Within r2SCAN meta-GGA, Nb2MoAl in P4/mmm is found to have a shear modulus μ of 73.9 GPa, a modulus of elasticity of 195 GPa, a Poisson's ratio ν of 0.32, a density ρ of 7.61 g cm⁻³, a bulk modulus −V(∂P/∂V) of 182 GPa and an elastic anisotropy (universal index) of 0.26.
Within r²SCAN+rVV10, Cs2CuICl6 in I4/mmm is found to have a density-of-states mass of conduction electrons of 1.1 m_0, an electron effective density of states (Nc) at room temperature of 2.8e+19 cm^-3, a spacing of the two lowest CBs of 1.76 eV, an effective hole mass of 0.51 m_0, a hole DOS mass m_dh of 3.6 m_0 and an effective density of states in the valence band at room temperature of 1.7e+20 cm^-3.
Sr3PtO6 in #148 was studied in r2SCAN meta-GGA, where its single-crystal elastic constant C11 equals 153 GPa, its single-crystal elastic constant C12 equals 74.6 GPa, its single-crystal elastic constant C13 equals 79.0 GPa, its single-crystal elastic constant C33 equals 108 GPa, its single-crystal elastic constant C44 equals 26.6 GPa and its single-crystal elastic constant C14 equals 1.2 GPa.
Sc6CS5 in C2/m was studied in r2SCAN meta-GGA, where its N(E_F) equals 0.41 per eV per atom.
Within r²SCAN+rVV10, the 121Sb Mössbauer spectrum of CsKTlSb in #38 is found to have a Sb isomer shift δ (vs. InSb) of 0.05 mm/s, a quadrupole coupling eQV_zz at the Sb site of -3.42 mm/s, an electric field gradient V_zz at Sb of 7.80 ×10²¹ V/m² and an EFG asymmetry parameter η at the Sb site of 0.14.
Within r²SCAN shifted to the HSE06 gap with spin–orbit coupling, LiTlGa2Cl8 in #148 is found to have a n_∞ of 1.81, an ion-clamped dielectric constant of 3.27, an index of refraction at 589 nm of 1.84, a long-wavelength refractive-index anisotropy of 0.015, an optical anisotropy Δn (589 nm) of 0.017 and an Abbe value of 37.
Within r2SCAN meta-GGA, NiGa2S4 in C2 is found to have an average spin moment per Ni atom including induced moments of 2 Bohr magnetons.
Within r²SCAN+U, Sr4LaFe4CrO15 in #8 is found to have an abs(C_Q) for Cr of 52.8 MHz and a highest nuclear quadrupole resonance frequency of chromium of 26.4 MHz.
TaFeGa in #74 was studied in r2SCAN meta-GGA, where its optical dielectric constant (real part, 633 nm) equals 0.88 and its dielectric loss factor ε″ at 633 nm wavelength equals 21.
Within r2SCAN meta-GGA, Zn2Sn3O8 in #186 is found to have a shear modulus μ of 53.6 GPa, a modulus of elasticity of 143 GPa, a Poisson's ratio ν of 0.33, a density ρ of 6.49 g cm⁻³, a bulk modulus −V(∂P/∂V) of 130 GPa and an elastic anisotropy (universal index) of 1.7.
FeCoIr3 in #160 was studied in r2SCAN meta-GGA, where its formation enthalpy equals -0.02 eV atom⁻¹.
USnCl6 in #163 was studied in r²SCAN+U shifted to the HSE06 gap, where its n_∞ equals 1.93, its ion-clamped dielectric constant equals 3.73, its index of refraction at 589 nm equals 2.00, its long-wavelength refractive-index anisotropy equals 0.020, its optical anisotropy Δn (589 nm) equals 0.023 and its Abbe value equals 14.
ordered MoTe1.5S0.5 in #156 was studied in r²SCAN+rVV10 shifted to the HSE06 gap, where its refractive index perpendicular to the c axis at 589 nm equals 5.75 and its refractive index n_c at 589 nm equals 4.02.
Mn3(P2O7)2 in #1 was studied in r²SCAN+U, where its magnetization equals 0.52 T.
Within r2SCAN meta-GGA, Ce2HfVN5 in #36 is found to have a V 3d PDOS per atom integrated over occupied states of 3.2, an occupied V 3d band centre relative to E_F of -3.81 eV, a N 2p PDOS per atom integrated over occupied states of 4.0 and an occupied N 2p band centre relative to E_F of -3.66 eV.
Within r2SCAN meta-GGA, Rh3Pt4 in #71 is found to have a d(log moment)/d(log volume) of 15.4 and a bulk modulus −V(∂P/∂V) of 240 GPa.
BaIn2Ga4 in #71 was studied in r2SCAN meta-GGA, where its mean Bader effective charge Q_B of Ba equals 1.17 e, its mean Bader effective charge Q_B of In equals 0.10 e and its mean Bader effective charge Q_B of Ga equals -0.34 e.
BaCuSnP in #129 was studied in r²SCAN+rVV10, where its abs(C_Q) for Cu equals 2.25 MHz, its highest nuclear quadrupole resonance frequency of copper equals 1.12 MHz, its electric field gradient V_zz at Sn equals -9.33 ×10²¹ V/m², its EFG asymmetry parameter η at the Sn site equals 0.00, its electric field gradient V_zz at P equals 0.72 ×10²¹ V/m² and its EFG asymmetry parameter η at the P site equals 0.00.
Within r2SCAN meta-GGA, Zn2Ga2Al3 in C2/m is found to have a volume-normalized absorption cross section of a small nanosphere in water (400–700 nm) of 2.9 μm²/μm³ and a volume-normalized absorption cross section of a small nanosphere in water (700–1350 nm) of 0.98 μm²/μm³.
Within r2SCAN meta-GGA, Zr2Zn3Sn in #69 is found to have an Im ε_inter at ħω = 3 eV of 16 and an Im ε_inter at ħω = 5 eV of 11.
Ca6Pd2In in #71 was studied in r2SCAN meta-GGA, where its Pd 4d PDOS per atom integrated over occupied states equals 9.7, its occupied Pd 4d band centre relative to E_F equals -2.97 eV, its In 5s PDOS per atom integrated over occupied states equals 1.7, its occupied In 5s band centre relative to E_F equals -5.18 eV, its In 5p PDOS per atom integrated over occupied states equals 3.5 and its occupied In 5p band centre relative to E_F equals -1.23 eV.
Ca3ScPt4 in P4/mmm was studied in r2SCAN meta-GGA, where its N(E_F) equals 0.38 per eV per atom.
Within r2SCAN meta-GGA, SrIn3 in #63 is found to have a distance between nearest indium atoms of 3.11 angstrom and a d_NN(Sr–In) of 3.45 angstrom.
Ti2NbSi in #63 was studied in r2SCAN meta-GGA, where its abs(C_Q) for Nb equals 52.1 MHz, its highest nuclear quadrupole resonance frequency of niobium equals 8.09 MHz, its electric field gradient V_zz at Si equals -1.09 ×10²¹ V/m² and its EFG asymmetry parameter η at the Si site equals 0.62.
Within r²SCAN+rVV10, C14H8Mn2MoN12 in #2 is found to have a c-axis hole mass m_h,c of 3.8 m_0.
Within r2SCAN meta-GGA, CrB-type PrNi is found to have a bandwidth of hyperbolic dispersion of 0.00 eV and a mean ε2 over 800–2500 nm (interband only, no Drude term) of 30.
LaSc2S4 in #63 was studied in r2SCAN meta-GGA, where its bulk modulus equals 84 GPa.
ordered Ba0.5Ca0.5TiO3 in #38 was studied in r2SCAN meta-GGA, where its hole effective mass along [100] equals 0.97 m_0 and its hole effective mass along [010] equals 1.1 m_0.
Within r²SCAN shifted to the HSE06 gap, ordered Sr1.5Ca0.5ReN3 in #164 is found to have a refractive index perpendicular to the c axis at 589 nm of 2.41 and a refractive index n_c at 589 nm of 2.29.
La6Rh3P in #11 was studied in r2SCAN meta-GGA, where its atomic volume equals 28.9 Å³/atom.
Ba6AmO8 in #225 was studied in r2SCAN meta-GGA, where its calculated lowest direct bandgap equals 0.97 eV and its calculated band gap with SOC equals 0.79 eV.
Within r2SCAN meta-GGA, TaSi2 in #139 is found to have a plasma frequency of 5.88 eV, a v_F,rms of 8.70 ×10⁵ m/s, a bulk resistivity × electron mean free path of 12.8 ×10⁻¹⁶ Ω m², a smallest principal plasma frequency of 5.10 eV, a largest principal plasma frequency of 6.24 eV and a ρ_0λ along the best axis of 11.7 ×10⁻¹⁶ Ω m². Measurements on TaSi2 (P6222) find a plasma energy of 2.6 eV (Drude fit to optical constants).